Relaxed structures from a DFT study of Se on O's site in ZrSiO4 (I41/amd)

They can include metastable forms and reference structures, such as a clean host or a free molecule. Learned potentials proposed many of the starting structures, and made any amorphous part.

A periodic cell (O63SeSi16Zr16), relaxed in r2SCAN with forces of up to 0.64 eV/Å left:
96
Lattice="6.6226 -6.6226 5.988 6.6226 6.6226 5.988 -6.6226 -6.6226 5.988" pbc="T T T"
Se 0.471 0.333 1.306
O -1.216 -1.779 2.649
O 1.259 -1.941 2.719
Si 0.009 -1.702 3.717
Zr 3.316 1.667 3.745
O 3.258 -0.438 4.135
O 3.378 -2.885 4.178
O 0.025 -0.411 4.718
O -0.04 -2.871 4.854
Si 3.309 -1.648 5.224
Zr 0.024 -4.949 5.257
O 4.567 -4.978 5.649
O -4.459 -4.833 5.58
O -2.053 -4.962 5.663
O 2.123 -4.968 5.673
O 2.104 1.622 5.692
O 4.542 1.63 5.654
O 2.088 -1.663 6.292
O 4.529 -1.603 6.295
Zr 6.557 4.681 6.644
Si -3.289 -4.95 6.715
Si 3.356 -4.967 6.732
Zr -0.004 -1.658 6.706
Zr 6.616 -1.619 6.704
Si 3.331 1.636 6.741
O 6.623 2.741 7.131
O 0.014 -6.179 7.157
O 0.014 -3.743 7.17
O 6.521 -3.602 7.165
O 6.636 0.385 7.172
O -3.259 -6.179 7.79
O 3.374 -6.183 7.812
O -3.316 -3.747 7.806
O 3.337 -3.743 7.795
O 3.34 0.428 7.821
O 3.334 2.867 7.798
Zr -3.334 -8.309 8.215
Zr 3.322 -8.283 8.228
Si 0.003 -4.966 8.229
Zr 3.309 -1.656 8.227
Si 6.641 1.579 8.259
Si 6.613 -4.586 8.422
O -1.225 -8.277 8.639
O 1.224 -8.271 8.641
O -1.229 -1.672 8.611
O 1.219 -1.675 8.625
O 7.835 -1.654 8.681
O 5.39 -1.614 8.681
O -1.219 -4.985 9.294
O 1.227 -4.989 9.294
O 5.421 1.635 9.311
O 7.86 1.635 9.315
O 5.374 -4.75 9.416
O 7.845 -4.56 9.474
Si -0.001 -8.284 9.697
Zr 3.304 -4.958 9.742
Si -0.011 -1.676 9.68
Si 6.61 -1.613 9.749
Zr 3.336 1.664 9.726
Zr 9.948 1.653 9.732
O 3.321 -9.48 10.125
O 3.321 -7.05 10.144
O 3.305 -2.876 10.129
O 9.972 -2.873 10.15
O 3.27 -0.434 10.177
O 9.935 -0.436 10.151
O -0.031 -2.944 10.719
O 0.001 -9.491 10.771
O -0.001 -7.063 10.768
O -0.023 -0.48 10.751
O 6.634 -0.391 10.81
O 6.567 -2.802 10.863
Zr 0.026 -11.565 11.138
Si 3.311 -8.275 11.212
Zr 0.002 -5.028 11.189
Si 3.293 -1.677 11.221
Si 9.918 -1.657 11.214
Zr 6.623 -4.931 11.278
O 2.082 -4.977 11.652
O 4.523 -4.992 11.674
O 2.085 -8.278 12.28
O 4.526 -8.269 12.283
O 2.076 -1.808 12.279
O 8.708 -1.65 12.291
O 11.138 -1.688 12.284
O 4.511 -1.643 12.295
Si 3.302 -4.985 12.731
Zr 6.605 -1.635 12.716
O 6.628 -6.197 13.126
O 6.627 -3.749 13.153
O 3.279 -6.206 13.797
O 3.337 -3.776 13.809
Zr 3.305 -8.281 14.213
Si 6.63 -4.985 14.2
O 5.407 -4.997 15.261
O 7.855 -4.98 15.258

A periodic cell (O63SeSi16Zr16, charge +4), relaxed in r2SCAN with forces of up to 0.42 eV/Å left:
96
Lattice="6.6226 -6.6226 5.988 6.6226 6.6226 5.988 -6.6226 -6.6226 5.988" pbc="T T T"
O 1.291 -1.676 2.645
O -1.114 -1.726 2.66
Si 0.11 -1.72 3.758
Zr 3.329 1.637 3.754
O 3.383 -2.915 4.162
O 3.328 -0.457 4.159
O 0.069 -2.94 4.803
O 0.022 -0.498 4.835
Zr -0.02 -4.984 5.221
Si 3.335 -1.68 5.231
O 2.146 -4.884 5.524
O -4.545 -5.019 5.688
O -2.091 -4.934 5.664
O 2.082 1.692 5.694
O 4.519 1.672 5.658
O 4.661 -5.214 6.2
O 4.554 -1.682 6.298
O 2.1 -1.647 6.296
Zr 6.66 -1.573 6.674
Si 3.32 1.69 6.747
Zr 6.823 4.745 6.685
Si -3.301 -4.971 6.751
Si 3.083 -4.92 6.807
Zr 0.032 -1.695 6.785
O 0.024 -3.753 7.147
O 6.6 0.444 7.097
O -0.01 -6.161 7.166
O 6.774 -3.717 7.202
O 6.613 2.82 7.153
Se 5.272 -6.416 7.572
O -3.257 -6.207 7.796
O -3.364 -3.753 7.823
O 3.206 -3.689 7.827
O 3.293 0.476 7.816
O 3.36 2.907 7.819
O 2.739 -6.102 7.851
Zr -3.236 -8.271 8.229
Si -0.043 -4.94 8.24
Zr 3.316 -1.596 8.211
Si 6.596 1.595 8.221
Zr 3.267 -8.294 8.264
O 7.887 -1.552 8.592
O 5.422 -1.51 8.568
O -1.184 -8.261 8.666
O 1.23 -8.314 8.685
Si 6.753 -4.196 8.715
O -1.189 -1.622 8.7
O 1.243 -1.594 8.685
O 5.36 -5.112 8.944
O 7.854 -5.172 9.317
O -1.261 -4.958 9.298
O 5.41 1.594 9.319
O 7.825 1.572 9.261
O 1.12 -4.874 9.372
Si 6.64 -1.585 9.612
Zr 9.872 1.654 9.589
Si 0.011 -8.269 9.749
Zr 3.135 -4.924 9.742
Zr 3.331 1.662 9.729
Si 0.034 -1.587 9.766
O 3.337 -9.482 10.143
O 3.404 -7.042 10.11
O 6.575 -3.202 10.084
O 3.405 -2.862 10.125
O 9.944 -2.858 10.149
O 3.372 -0.415 10.16
O 9.976 -0.389 10.167
O -0.009 -9.483 10.821
O 0.028 -7.037 10.779
O 0.048 -2.852 10.805
O 6.672 -0.606 10.869
O 0.066 -0.394 10.905
Zr 0.104 -11.505 11.179
Si 3.372 -8.256 11.214
Zr -0.044 -4.972 11.207
Si 3.422 -1.651 11.204
Si 9.958 -1.634 11.213
Zr 6.68 -5.153 11.372
O 2.095 -4.95 11.636
O 4.566 -4.967 11.552
O 4.582 -8.296 12.302
O 2.133 -8.237 12.257
O 2.194 -1.66 12.282
O 4.642 -1.705 12.273
O 8.735 -1.712 12.292
O 11.221 -1.598 12.299
Si 3.359 -4.962 12.658
Zr 6.664 -1.588 12.83
O 6.597 -3.735 13.099
O 6.608 -6.178 13.212
O 3.375 -6.177 13.741
O 3.341 -3.749 13.746
Zr 3.368 -8.274 14.197
Si 6.595 -4.912 14.247
O 7.837 -4.883 15.298
O 5.405 -4.927 15.377

A periodic cell (O63SeSi16Zr16, charge -2), relaxed in r2SCAN with forces of up to 0.38 eV/Å left:
96
Lattice="6.6226 -6.6226 5.988 6.6226 6.6226 5.988 -6.6226 -6.6226 5.988" pbc="T T T"
O -1.247 -1.879 2.709
O 1.246 -1.875 2.709
Si -0.001 -1.753 3.736
Zr 3.271 1.668 3.757
O 3.264 -0.433 4.146
O 3.336 -2.877 4.162
O 0 -0.487 4.771
O 0 -2.945 4.851
Zr 0 -5.095 5.219
Si 3.3 -1.651 5.217
O -4.503 -4.913 5.617
O 4.503 -4.909 5.618
O -2.085 -4.985 5.681
O 2.084 -4.985 5.681
O 2.098 1.615 5.724
O 4.532 1.662 5.661
O 2.093 -1.666 6.295
O 4.531 -1.606 6.262
Si -3.33 -4.959 6.732
Si 3.329 -4.958 6.732
Zr 0 -1.71 6.711
Zr 6.622 -1.569 6.665
Zr 6.623 4.792 6.662
Si 3.329 1.653 6.754
O 6.63 -3.591 7.008
O 0 -6.194 7.143
O 6.623 0.454 7.107
O 6.623 2.798 7.149
O 0 -3.765 7.164
Se 6.618 -6.149 7.471
O -3.35 -6.177 7.806
O 3.348 -6.177 7.805
O -3.354 -3.735 7.797
O 3.353 -3.735 7.798
O 3.322 0.442 7.821
O 3.311 2.87 7.819
Zr -3.34 -8.282 8.22
Zr 3.339 -8.282 8.221
Si 0 -4.979 8.224
Zr 3.341 -1.632 8.222
Si 6.623 1.604 8.241
O -1.237 -8.249 8.641
O 1.236 -8.249 8.641
Si 6.624 -3.992 8.623
O -1.226 -1.679 8.631
O 1.225 -1.679 8.631
O 5.342 -1.425 8.625
O 7.903 -1.424 8.625
O -1.229 -4.986 9.283
O 1.228 -4.986 9.284
O 5.401 1.615 9.301
O 7.844 1.615 9.302
O 5.372 -4.726 9.49
O 7.874 -4.727 9.49
Si 6.623 -1.913 9.621
Si 0 -8.265 9.68
Zr 3.352 -4.954 9.745
Si 0 -1.665 9.689
Zr 3.308 1.655 9.74
Zr 9.937 1.656 9.74
O 3.36 -7.055 10.133
O 3.33 -2.858 10.145
O 9.914 -2.858 10.144
O 3.284 -9.5 10.151
O 3.259 -0.42 10.178
O 9.988 -0.42 10.18
O -0.001 -9.474 10.73
O -0.001 -7.037 10.75
O 0 -2.927 10.723
O 0 -0.471 10.768
O 6.623 -0.546 10.754
O 6.622 -2.866 11.038
Zr 0.001 -11.559 11.197
Si 3.323 -8.273 11.204
Zr 0 -4.979 11.19
Si 3.31 -1.652 11.225
Si 9.935 -1.653 11.225
Zr 6.621 -4.989 11.309
O 2.09 -4.96 11.649
O 4.523 -5.007 11.712
O 2.092 -8.226 12.249
O 4.529 -8.29 12.283
O 2.093 -1.742 12.286
O 11.152 -1.745 12.286
O 4.507 -1.626 12.313
O 8.738 -1.626 12.313
Si 3.293 -4.97 12.743
Zr 6.622 -1.661 12.705
O 6.623 -6.234 13.159
O 6.623 -3.777 13.224
O 3.3 -6.18 13.81
O 3.309 -3.752 13.808
Zr 3.281 -8.253 14.21
Si 6.622 -5.021 14.241
O 5.389 -5.021 15.284
O 7.856 -5.022 15.284

A periodic cell (O63SeSi16Zr16, charge -1, atomic moments summing to 0.6 μB), relaxed in r2SCAN with forces of up to 0.25 eV/Å left:
96
Lattice="6.6226 -6.6226 5.988 6.6226 6.6226 5.988 -6.6226 -6.6226 5.988" pbc="T T T"
O -1.243 -1.869 2.702
O 1.243 -1.867 2.702
Si 0 -1.726 3.731
Zr 3.295 1.665 3.761
O 3.271 -0.434 4.149
O 3.339 -2.875 4.164
O 0 -0.454 4.755
O 0 -2.908 4.856
Zr 0 -5.018 5.242
Si 3.304 -1.65 5.223
O -4.51 -4.916 5.616
O 4.509 -4.913 5.616
O -2.088 -4.979 5.682
O 2.087 -4.979 5.682
O 2.101 1.611 5.721
O 4.539 1.651 5.665
O 2.092 -1.662 6.299
O 4.53 -1.609 6.279
Si -3.333 -4.963 6.731
Si 3.332 -4.963 6.731
Zr 0 -1.686 6.714
Zr 6.622 -1.574 6.662
Zr 6.623 4.763 6.668
Si 3.332 1.642 6.756
O 6.626 -3.573 7.029
O 0 -6.185 7.146
O 6.623 0.43 7.148
O 6.623 2.785 7.144
O 0 -3.754 7.167
Se 6.618 -6.157 7.435
O -3.354 -6.181 7.807
O 3.352 -6.181 7.806
O -3.344 -3.741 7.8
O 3.342 -3.741 7.8
O 3.343 0.429 7.825
O 3.314 2.864 7.819
Zr -3.337 -8.286 8.223
Zr 3.337 -8.287 8.223
Si 0 -4.973 8.227
Zr 3.319 -1.65 8.227
Si 6.623 1.607 8.254
Si 6.623 -4.202 8.543
O -1.232 -8.248 8.631
O 1.232 -8.247 8.631
O -1.222 -1.671 8.631
O 1.222 -1.671 8.631
O 5.37 -1.563 8.651
O 7.875 -1.562 8.651
O -1.225 -4.984 9.288
O 1.225 -4.983 9.288
O 5.403 1.633 9.314
O 7.842 1.633 9.314
O 5.364 -4.696 9.491
O 7.881 -4.698 9.49
Si 0 -8.259 9.676
Zr 3.328 -4.958 9.749
Si 6.623 -1.758 9.697
Si 0 -1.661 9.695
Zr 3.312 1.657 9.739
Zr 9.933 1.657 9.74
O 3.352 -7.057 10.137
O 3.297 -2.867 10.147
O 9.947 -2.867 10.146
O 3.282 -9.498 10.153
O 3.277 -0.429 10.171
O 9.97 -0.429 10.171
O -0.001 -9.467 10.731
O 0 -2.926 10.73
O -0.001 -7.037 10.752
O 0 -0.466 10.772
O 6.623 -0.475 10.772
O 6.623 -2.841 10.945
Zr 0 -11.547 11.169
Si 3.318 -8.273 11.211
Zr 0 -4.987 11.194
Si 3.305 -1.658 11.224
Si 9.94 -1.659 11.224
Zr 6.622 -4.975 11.3
O 2.083 -4.972 11.653
O 4.521 -5.01 11.709
O 4.531 -8.285 12.287
O 2.092 -8.231 12.267
O 2.091 -1.734 12.291
O 11.154 -1.736 12.291
O 4.516 -1.639 12.3
O 8.73 -1.64 12.3
Si 3.29 -4.98 12.744
Zr 6.623 -1.646 12.709
O 6.622 -6.217 13.148
O 6.623 -3.762 13.183
O 3.279 -6.193 13.814
O 3.308 -3.758 13.807
Zr 3.303 -8.272 14.216
Si 6.623 -4.999 14.221
O 5.392 -5.001 15.269
O 7.853 -5.001 15.269

A periodic cell (O63SeSi16Zr16, charge +1, atomic moments summing to 0.7 μB), relaxed in r2SCAN with forces of up to 0.25 eV/Å left:
96
Lattice="6.6226 -6.6226 5.988 6.6226 6.6226 5.988 -6.6226 -6.6226 5.988" pbc="T T T"
Se 0.468 0.337 1.358
O -1.195 -1.739 2.631
O 1.262 -1.934 2.71
Si 0.018 -1.701 3.722
Zr 3.326 1.677 3.769
O 3.272 -0.442 4.127
O 3.387 -2.892 4.18
O 0.042 -0.407 4.715
O -0.043 -2.872 4.85
Si 3.315 -1.649 5.224
Zr 0.024 -4.95 5.26
O -4.505 -4.839 5.602
O -2.074 -4.991 5.68
O 2.135 -4.963 5.666
O 4.595 -5.01 5.679
O 2.109 1.627 5.692
O 4.548 1.63 5.655
O 2.092 -1.661 6.291
O 4.535 -1.606 6.295
Zr 6.572 4.632 6.644
Si 3.358 -4.969 6.736
Si -3.316 -4.931 6.713
Zr 0 -1.658 6.713
Zr 6.621 -1.609 6.696
Si 3.336 1.638 6.744
O 0.021 -6.181 7.145
O 6.534 -3.616 7.135
O 6.62 2.721 7.135
O 0.012 -3.744 7.168
O 6.639 0.378 7.177
O -3.495 -6.179 7.769
O 3.371 -6.182 7.818
O -3.29 -3.746 7.813
O 3.337 -3.745 7.799
O 3.345 0.431 7.823
O 3.35 2.87 7.799
Zr -3.32 -8.336 8.223
Zr 3.319 -8.282 8.232
Si 0.001 -4.971 8.221
Zr 3.308 -1.655 8.225
Si 6.64 1.562 8.27
Si 6.635 -4.497 8.451
O -1.224 -8.256 8.631
O 1.225 -8.272 8.633
O -1.224 -1.662 8.619
O 1.22 -1.67 8.633
O 7.836 -1.674 8.68
O 5.394 -1.634 8.676
O -1.236 -5.023 9.27
O 1.216 -4.989 9.295
O 5.42 1.63 9.321
O 7.861 1.632 9.32
O 5.386 -4.769 9.389
O 7.87 -4.545 9.466
Si 0.001 -8.279 9.687
Zr 3.294 -4.959 9.741
Si -0.009 -1.669 9.688
Si 6.612 -1.613 9.748
Zr 9.945 1.644 9.73
Zr 3.337 1.66 9.72
O 3.331 -9.488 10.132
O 3.322 -7.053 10.141
O 3.301 -2.875 10.141
O 9.99 -2.871 10.159
O 3.269 -0.429 10.173
O 9.938 -0.435 10.151
O -0.037 -2.952 10.717
O -0.006 -9.489 10.755
O 0.006 -7.068 10.768
O -0.017 -0.477 10.774
O 6.637 -0.394 10.809
O 6.562 -2.812 10.854
Zr 0.02 -11.545 11.1
Si 3.317 -8.275 11.213
Zr 0.006 -5.046 11.183
Si 3.288 -1.666 11.221
Si 9.933 -1.651 11.22
Zr 6.622 -4.943 11.293
O 2.079 -4.978 11.65
O 4.523 -4.993 11.664
O 2.09 -8.285 12.28
O 4.533 -8.264 12.285
O 2.056 -1.769 12.278
O 8.72 -1.653 12.294
O 11.158 -1.666 12.289
O 4.498 -1.626 12.306
Si 3.303 -4.99 12.724
Zr 6.612 -1.635 12.707
O 6.627 -6.196 13.121
O 6.621 -3.744 13.148
O 3.283 -6.203 13.797
O 3.327 -3.775 13.8
Zr 3.313 -8.275 14.212
Si 6.629 -4.982 14.191
O 7.855 -4.977 15.249
O 5.409 -4.989 15.258

A periodic cell (O63SeSi16Zr16, charge +3, atomic moments summing to 0.8 μB), relaxed in r2SCAN with forces of up to 0.30 eV/Å left:
96
Lattice="6.6226 -6.6226 5.988 6.6226 6.6226 5.988 -6.6226 -6.6226 5.988" pbc="T T T"
O 1.19 -1.658 2.61
O -1.221 -1.67 2.663
Si 0.043 -1.673 3.754
Zr 3.437 1.595 3.778
O 3.295 -2.902 4.119
O 3.284 -0.47 4.165
O 0.003 -2.878 4.808
O 0.051 -0.425 4.797
Zr 0.006 -4.94 5.224
Si 3.277 -1.704 5.215
O 2.096 -4.925 5.595
O -4.555 -5.121 5.669
O -2.096 -4.963 5.659
O 4.566 -5.02 5.674
O 2.139 1.65 5.697
O 4.589 1.591 5.683
O 2.075 -1.702 6.311
O 4.511 -1.716 6.273
Zr 6.556 -1.603 6.579
Si -3.32 -5.015 6.727
Si 3.286 -4.984 6.683
Zr 0.001 -1.653 6.742
Zr 6.624 4.785 6.709
Si 3.362 1.614 6.754
O 6.854 -3.759 6.941
O 0.025 -6.168 7.121
O 6.609 2.806 7.128
O 0.018 -3.723 7.159
O 6.7 0.378 7.171
O 3.129 -6.249 7.712
O -3.268 -6.208 7.823
O -3.404 -3.763 7.778
O 3.324 -3.805 7.805
O 3.336 0.395 7.814
O 3.366 2.836 7.822
Zr 3.21 -8.367 8.225
Zr -3.312 -8.304 8.197
Si 0.027 -4.958 8.199
Zr 3.274 -1.68 8.221
Si 6.636 1.603 8.232
Se 5.559 -6.047 8.458
Si 7.222 -3.832 8.484
O 1.178 -8.277 8.614
O -1.248 -8.234 8.604
O 5.391 -1.584 8.611
O 7.706 -2.211 8.734
O -1.206 -1.604 8.676
O 1.21 -1.602 8.684
O 5.729 -4.288 9.143
O -1.174 -4.959 9.285
O 1.227 -4.975 9.298
O 5.417 1.63 9.295
O 7.862 1.67 9.272
O 8.01 -4.894 9.361
Si -0.043 -8.252 9.666
Zr 3.241 -4.984 9.714
Zr 3.332 1.609 9.739
Zr 9.932 1.637 9.686
Si 0.006 -1.61 9.769
Si 6.483 -1.645 9.79
O 3.233 -7.102 10.128
O 3.298 -2.901 10.135
O 10.026 -2.908 10.14
O 3.314 -0.469 10.136
O 9.843 -0.489 10.116
O 3.243 -9.534 10.172
O -0.053 -9.475 10.713
O 6.694 -0.4 10.748
O -0.023 -7.048 10.755
O 0.001 -2.883 10.787
O 6.526 -2.837 10.89
O -0.011 -0.435 10.926
Zr 0.021 -11.533 11.111
Si 3.269 -8.298 11.233
Zr 0.038 -4.977 11.195
Si 3.293 -1.68 11.211
Si 9.932 -1.694 11.219
Zr 6.704 -4.946 11.32
O 4.565 -5.032 11.548
O 2.115 -4.983 11.63
O 2.067 -8.259 12.342
O 4.524 -8.299 12.285
O 8.7 -1.76 12.278
O 2.069 -1.682 12.285
O 4.519 -1.643 12.269
O 11.151 -1.647 12.308
Si 3.366 -5.005 12.675
Zr 6.604 -1.631 12.719
O 6.638 -6.185 13.132
O 6.627 -3.749 13.153
O 3.375 -3.778 13.739
O 3.334 -6.218 13.766
Zr 3.4 -8.301 14.213
Si 6.633 -4.975 14.208
O 5.414 -5.002 15.276
O 7.85 -4.97 15.281

A periodic cell (O63SeSi16Zr16, charge +6), relaxed in r2SCAN with forces of up to 0.19 eV/Å left:
96
Lattice="6.6226 -6.6226 5.988 6.6226 6.6226 5.988 -6.6226 -6.6226 5.988" pbc="T T T"
O 1.138 -1.612 2.555
Si 0.087 -1.593 3.777
Zr 3.388 1.553 3.855
O 3.268 -2.919 4.149
O 3.258 -0.488 4.175
O -0.068 -2.862 4.727
O 0.118 -0.387 4.823
Zr -0.005 -4.969 5.22
Si 3.262 -1.716 5.232
O -4.566 -5.173 5.644
O 2.128 -5.006 5.647
O -2.105 -4.909 5.694
O 4.555 1.572 5.686
O 2.119 1.653 5.702
O 4.666 -4.911 5.783
O 2.068 -1.722 6.322
O 4.497 -1.734 6.282
Zr 6.532 -1.616 6.618
Zr 6.72 4.703 6.611
Si -3.342 -5.082 6.694
Si 3.324 -4.835 6.67
Zr 0.016 -1.647 6.739
Si 3.333 1.602 6.763
O -0.015 -6.178 7.103
O 6.816 -3.827 7.074
O 0.023 -3.732 7.134
O 6.677 0.37 7.167
O 6.547 2.798 7.167
O 3.65 -6.219 7.715
O -3.723 -3.766 7.716
O 3.321 0.396 7.825
O 3.385 2.825 7.835
O -3.282 -6.181 7.858
O 3.233 -3.8 7.877
Se 5.409 -6.165 7.987
Zr 3.149 -8.452 8.249
Zr -3.296 -8.295 8.22
Si -0.024 -4.965 8.184
Si 7.918 -3.724 8.22
Zr 3.295 -1.662 8.233
Si 6.622 1.572 8.251
O -1.251 -8.271 8.615
O 1.174 -8.232 8.606
O 5.427 -1.664 8.576
O 5.363 -7.858 8.717
O 7.836 -2.12 8.712
O -1.181 -1.624 8.662
O 1.237 -1.581 8.676
O 1.189 -5.061 9.276
O 5.304 -5.146 9.273
O -1.24 -4.92 9.265
O 5.41 1.589 9.323
O 7.851 1.647 9.296
O 7.893 -4.832 9.358
Si -0.049 -8.249 9.672
Si 6.527 -1.719 9.743
Si 0.035 -1.605 9.749
Zr 3.339 1.6 9.734
Zr 9.918 1.652 9.692
Zr 3.149 -4.91 9.855
O 3.221 -7.059 10.118
O 10.032 -2.902 10.121
O 3.372 -0.45 10.136
O 3.267 -9.505 10.159
O 3.329 -2.877 10.162
O 9.965 -0.453 10.155
O 0.002 -9.464 10.74
O 0.064 -2.911 10.747
O 6.703 -0.469 10.73
O -0.077 -7.051 10.764
O 6.456 -2.928 10.799
O -0.009 -0.443 10.915
Zr 0.06 -11.502 11.073
Si 3.263 -8.259 11.23
Zr -0.023 -5.019 11.195
Si 9.991 -1.697 11.224
Si 3.346 -1.647 11.217
Zr 6.663 -4.958 11.291
O 4.509 -4.986 11.628
O 2.052 -4.926 11.687
O 4.51 -8.268 12.301
O 2.057 -8.236 12.33
O 2.111 -1.66 12.274
O 8.753 -1.714 12.295
O 11.21 -1.686 12.34
O 4.535 -1.623 12.304
Si 3.317 -4.95 12.724
Zr 6.599 -1.646 12.679
O 6.605 -6.178 13.138
O 6.634 -3.735 13.136
O 3.293 -6.17 13.805
O 3.314 -3.743 13.793
Zr 3.449 -8.167 14.222
Si 6.618 -4.957 14.195
O 5.408 -4.968 15.286
O 7.853 -4.941 15.258

A periodic cell (O63SeSi16Zr16, charge +5, atomic moments summing to 0.8 μB), relaxed in r2SCAN with forces of up to 0.23 eV/Å left:
96
Lattice="6.6226 -6.6226 5.988 6.6226 6.6226 5.988 -6.6226 -6.6226 5.988" pbc="T T T"
O 1.181 -1.704 2.576
O -1.187 -1.212 2.684
Si 0.098 -1.61 3.769
Zr 3.393 1.548 3.869
O 3.289 -2.908 4.139
O 3.257 -0.487 4.177
O -0.089 -2.862 4.739
O 0.152 -0.399 4.816
Zr -0.001 -4.967 5.221
Si 3.268 -1.718 5.232
O -4.597 -5.159 5.644
O 2.099 -4.965 5.643
O 4.586 -4.961 5.7
O -2.121 -4.922 5.691
O 4.56 1.579 5.692
O 2.123 1.659 5.707
O 2.072 -1.728 6.321
O 4.505 -1.706 6.277
Zr 6.528 -1.604 6.618
Zr 6.704 4.709 6.632
Si -3.363 -5.091 6.684
Si 3.304 -4.944 6.714
Zr 0.02 -1.651 6.736
Si 3.337 1.629 6.775
O -0.023 -6.179 7.109
O 6.784 -3.861 7.113
O 0 -3.729 7.135
O 6.684 0.371 7.168
O 6.549 2.795 7.161
O -3.723 -3.763 7.706
O 3.355 -6.21 7.78
O 3.301 -3.78 7.837
O 3.317 0.409 7.826
O 3.385 2.858 7.834
O -3.309 -6.186 7.854
Se 5.763 -6.067 8.056
Zr -3.29 -8.311 8.21
Zr 3.188 -8.343 8.233
Si -0.033 -4.962 8.183
Si 7.933 -3.708 8.222
Zr 3.296 -1.677 8.234
Si 6.62 1.575 8.251
O -1.243 -8.273 8.618
O 1.184 -8.249 8.612
O 5.431 -1.652 8.576
O 7.833 -2.108 8.702
O -1.179 -1.614 8.668
O 1.234 -1.593 8.677
O 1.168 -5.019 9.284
O -1.251 -4.927 9.261
O 5.405 1.588 9.318
O 7.845 1.653 9.296
O 5.346 -5.118 9.355
O 7.915 -4.795 9.379
Si -0.035 -8.258 9.674
Si 6.525 -1.713 9.746
Zr 3.328 1.618 9.722
Zr 9.913 1.657 9.725
Zr 3.17 -4.956 9.77
Si 0.035 -1.608 9.754
O 3.242 -7.065 10.148
O 3.325 -2.891 10.146
O 10.031 -2.902 10.109
O 3.362 -0.453 10.136
O 9.943 -0.462 10.149
O 3.296 -9.499 10.15
O 6.701 -0.463 10.73
O -0.008 -9.469 10.754
O -0.064 -7.052 10.761
O 0.044 -2.905 10.758
O 6.466 -2.919 10.802
O -0.008 -0.444 10.916
Zr 0.006 -11.518 11.066
Si 3.271 -8.277 11.236
Zr -0.005 -5.009 11.188
Si 3.338 -1.664 11.206
Si 9.98 -1.703 11.222
Zr 6.651 -4.959 11.291
O 4.513 -4.992 11.63
O 2.055 -4.943 11.662
O 2.053 -8.262 12.327
O 4.512 -8.272 12.312
O 2.101 -1.668 12.266
O 8.735 -1.73 12.276
O 11.196 -1.687 12.328
O 4.532 -1.635 12.295
Si 3.309 -4.955 12.709
Zr 6.609 -1.647 12.686
O 6.61 -6.183 13.134
O 6.626 -3.738 13.133
O 3.281 -6.173 13.8
O 3.31 -3.749 13.784
Zr 3.454 -8.157 14.224
Si 6.616 -4.96 14.188
O 5.402 -4.973 15.27
O 7.836 -4.945 15.262

A periodic cell (O63SeSi16Zr16, charge +6), relaxed in r2SCAN with forces of up to 0.15 eV/Å left:
96
Lattice="6.6226 -6.6226 5.988 6.6226 6.6226 5.988 -6.6226 -6.6226 5.988" pbc="T T T"
O -1.224 -1.576 2.577
O 1.178 -1.612 2.604
Si -0.027 -1.672 3.697
Zr 3.439 1.378 3.851
O 3.324 -2.984 4.128
O 3.298 -0.579 4.177
O -0.013 -2.907 4.749
O -0.009 -0.465 4.791
Si 3.29 -1.814 5.246
Zr -0.049 -4.944 5.27
O 2.402 -5.017 5.582
O -4.672 -5.06 5.728
O -2.171 -4.84 5.741
O 2.072 1.556 5.669
O 4.519 1.597 5.67
O 4.515 -1.796 6.303
O 2.072 -1.734 6.306
O 5.064 -5.053 6.378
Zr 0.027 -1.678 6.71
Zr 6.553 -1.558 6.662
Zr 6.582 4.775 6.702
Si -3.418 -4.965 6.768
Si 3.424 -5.015 6.824
Si 3.284 1.608 6.751
O 0.052 -3.742 7.121
O 6.623 0.423 7.145
O -0.029 -6.151 7.152
O 6.584 2.82 7.167
O 6.913 -3.668 7.637
O -3.292 -6.174 7.839
O 3.236 -6.247 7.841
O 3.312 0.396 7.817
O 3.31 2.838 7.801
O 3.274 -3.785 7.861
Se 6.393 -5.306 7.975
Zr -3.339 -8.322 8.186
Zr 3.258 -8.326 8.216
Si -0.023 -4.933 8.216
Si 6.569 1.608 8.248
Zr 3.256 -1.678 8.251
O 7.864 -1.671 8.643
O 5.381 -1.518 8.59
O -1.255 -8.302 8.662
O 1.171 -8.302 8.67
O -1.228 -1.719 8.672
O 1.186 -1.585 8.663
Si 8.093 -3.368 9.005
O 5.361 -5.112 9.25
O 1.151 -4.994 9.32
O 7.877 -5.043 9.322
O -1.265 -4.877 9.265
O 5.378 1.611 9.344
O 7.787 1.57 9.319
Zr 9.819 1.629 9.598
Si -0.043 -8.294 9.739
Zr 3.175 -4.995 9.715
Si 6.517 -1.534 9.694
Zr 3.324 1.633 9.695
Si -0.006 -1.645 9.755
O 3.254 -9.532 10.129
O 3.299 -7.079 10.138
O 9.501 -2.971 10.072
O 3.292 -2.872 10.137
O 9.968 -0.501 10.08
O 3.297 -0.415 10.176
O 6.859 -3.043 10.288
O -0.024 -9.503 10.848
O -0.09 -7.056 10.786
O 0.014 -2.9 10.792
Zr 0.082 -11.581 10.937
O 6.567 -0.479 10.868
O -0.053 -0.445 10.885
Si 3.272 -8.304 11.19
Zr -0.006 -4.974 11.208
Si 3.287 -1.658 11.219
Si 9.812 -1.699 11.182
Zr 6.594 -5.081 11.256
O 2.048 -4.97 11.615
O 4.51 -4.929 11.561
O 11.082 -1.802 12.19
O 2.065 -8.26 12.282
O 4.522 -8.325 12.264
O 4.531 -1.711 12.275
O 8.621 -1.667 12.278
O 2.059 -1.642 12.293
Si 3.296 -4.92 12.631
Zr 6.583 -1.593 12.82
O 6.563 -3.744 13.023
O 6.513 -6.2 13.117
O 3.314 -6.15 13.704
O 3.238 -3.751 13.743
O 2.879 -10.336 13.864
Zr 3.457 -8.121 14.089
Si 6.549 -4.938 14.125
O 7.808 -4.945 15.169
O 5.36 -4.949 15.264
